DFT results

In experiments on Zr2Se (Pnnm), the volume is 19.98 Å³/atom (diffraction). When hexagonal Zr₂Se [No. 194] is calculated with PBEsol, the volume is 21.1 Å³ per atom.
We ran SevenNet-l3i5 (machine-learned potential) on orthorhombic Co₂MoTi₂Ta [No. 42] and found that its volume is 14.6 Å³ per atom.